Computed values

compound, symmetry, case, lab value, method, result
Ag, -, -, "C44 46.1 GPa, Poisson's ratio 0.38 (298 K), longitudinal speed of sound 3.6 km/s (isotropic), transverse speed of sound 1.6 km/s (isotropic), Debye temperature 225 K (bulk)", PBE+rVV10L, elastic constant C44 47.28 GPa; Poisson's ratio (Hill average) 0.362; longitudinal speed of sound in a polycrystal 3.723 km/s; transverse speed of sound in a polycrystal 1.733 km/s; elastic Debye temperature 224.2 K
Ge6 Nb5 Ti5, #38, -, -, PBE, calculated band gap 0.00 eV
Sn4GeSiO8, P3m1, -, -, SevenNet-0 (machine-learned potential), energy of formation -1.48 eV/atom
Mo1 O9 W2, #65, ε_biax = +1% in the (001) plane, -, PBEsol, volume 15.3 Å³/atom